DFT results

Compound; Symmetry; Case; Theory; Remark; Result; experimental value
Pt; -; -; EAM (force field); -; "shear modulus (Hill average) 62.15 GPa; Young's modulus (Hill average) 173.6 GPa; elastic constant C11 341.9 GPa; elastic constant C12 250.1 GPa; elastic constant C44 76.12 GPa; Poisson's ratio (Hill average) 0.397"; shear modulus 61 GPa (fcc), Young's modulus 172 GPa (293 K), C11 347 GPa (fcc), C12 251 GPa (cubic, single crystal, 298 K), C44 76 GPa (fcc), Poisson's ratio 0.38 (fcc)
Rb; Fm-3m; -; PET-OMat-S (machine-learned potential); -; "shear modulus (Hill average) 1.98 GPa; Young's modulus (Hill average) 4.93 GPa; elastic constant C11 4.79 GPa; elastic constant C12 2.37 GPa; elastic constant C44 2.77 GPa"; Rb (bcc, Im-3m): shear modulus 0.91 GPa, Young's modulus 2.35 GPa
HgBe₂SeTe₂; #119; -; WC; doubtful; "shear modulus (Hill average) 27.72 GPa; Young's modulus (Hill average) 73.07 GPa; elastic constant C11 106.0 GPa; elastic constant C12 37.97 GPa; elastic constant C13 55.63 GPa; elastic constant C33 91.43 GPa"; -
double perovskite Cs₂AgSbBr₆; -; -; PET-OMat-S (machine-learned potential); -; "shear modulus (Hill average) 7.48 GPa; Young's modulus (Hill average) 20.21 GPa; elastic constant C11 31.38 GPa; elastic constant C12 18.30 GPa; elastic constant C44 8.18 GPa; Poisson's ratio (Hill average) 0.351"; -
ordered InTe₀.₂₅Se₀.₅S₀.₂₅; #156; -; PBE+D3(BJ); -; "shear modulus (Hill average) 14.16 GPa; Young's modulus (Hill average) 36.15 GPa; elastic constant C11 60.32 GPa; elastic constant C12 19.52 GPa; elastic constant C13 13.38 GPa"; -
Ga₃As₂Sb; #119; -; PET-OMat-S (machine-learned potential); -; "shear modulus (Hill average) 33.23 GPa; Young's modulus (Hill average) 82.48 GPa; elastic constant C11 102.6 GPa; elastic constant C12 19.62 GPa; elastic constant C13 37.94 GPa; elastic constant C33 81.82 GPa"; -
inverse perovskite Ba₃PbO; -; -; vdW-DF-cx; -; "shear modulus (Hill average) 27.96 GPa; Young's modulus (Hill average) 68.38 GPa; elastic constant C11 76.55 GPa; elastic constant C12 23.39 GPa; elastic constant C44 28.92 GPa; Poisson's ratio (Hill average) 0.223"; -
HfO₂; #205; -; GGA-PBEsol; -; "shear modulus (Hill average) 107.9 GPa; Young's modulus (Hill average) 284.1 GPa; elastic constant C12 176.4 GPa; elastic constant C44 98.62 GPa; Poisson's ratio (Hill average) 0.317"; "HfO2 (P21/c): shear modulus 109.2 GPa (powder, sonic resonance at room temperature); HfO2 (monoclinic, P21/c): Young's modulus 240 GPa (298 K); HfO2 (phase not stated): Poisson's ratio 0.25 (bulk value)"
BiLaO₃; #161; pressure: 5 GPa; r²SCAN+rVV10; -; "shear modulus (Hill average) 22.40 GPa; Young's modulus (Hill average) 62.77 GPa; elastic constant C11 184.2 GPa; elastic constant C12 150.9 GPa; elastic constant C13 58.81 GPa"; -
ordered Zn₀.₅Hg₀.₅Se₀.₅Te₀.₅; #160; -; PET-OMat-S (machine-learned potential); -; "shear modulus (Hill average) 16.58 GPa; Young's modulus (Hill average) 43.79 GPa; elastic constant C11 63.85 GPa; elastic constant C12 27.88 GPa; elastic constant C13 26.50 GPa; elastic constant C33 78.62 GPa"; -
Ru₂FeNiSi₈; #160; -; SevenNet-l3i5 (machine-learned potential); -; "shear modulus (Hill average) 20.98 GPa; Young's modulus (Hill average) 60.12 GPa; elastic constant C11 158.0 GPa; elastic constant C12 130.7 GPa; elastic constant C13 141.2 GPa; elastic constant C33 235.4 GPa"; -
HfTi2SnS8; C2/m; -; PET-OMAD-S (machine-learned potential); -; "shear modulus (Hill average) 27.78 GPa; Young's modulus (Hill average) 68.85 GPa"; -
YScAlN₃; #156; -; PET-MAD-S 1.6+D3(BJ) (machine-learned potential); -; "shear modulus (Hill average) 129.2 GPa; Young's modulus (Hill average) 316.9 GPa; elastic constant C11 366.7 GPa; elastic constant C12 124.5 GPa; elastic constant C13 81.23 GPa; elastic constant C33 428.7 GPa"; -
GeSe; #225; lattice parameters set to SnSe values; r²SCAN; -; "shear modulus (Hill average) 28.78 GPa; Young's modulus (Hill average) 61.60 GPa; elastic constant C11 63.99 GPa; elastic constant C12 3.81 GPa; elastic constant C44 27.95 GPa"; -
Zr3Si3N8; P-6; -; PET-OMat-S+D3(BJ) (machine-learned potential); -; "shear modulus (Hill average) 21.51 GPa; Young's modulus (Hill average) 60.37 GPa; elastic constant C11 124.0 GPa; elastic constant C12 115.0 GPa; elastic constant C13 47.85 GPa; elastic constant C33 281.4 GPa"; -
B1 PbS; -; initially R3m; LDA; -; "shear modulus (Hill average) 34.50 GPa; Young's modulus (Hill average) 87.87 GPa; elastic constant C11 162.4 GPa; elastic constant C12 15.77 GPa; elastic constant C44 19.70 GPa; energy relative to the rocksalt structure 0.00 meV/atom"; shear modulus 31.9 GPa (galena, single crystal, 298 K), Young's modulus 70.4 GPa (ultrasonic pulse echo), C11 127 GPa (galena, single crystal, 298 K), C12 29.8 GPa (galena, single crystal, 298 K), C44 24.8 GPa (cubic)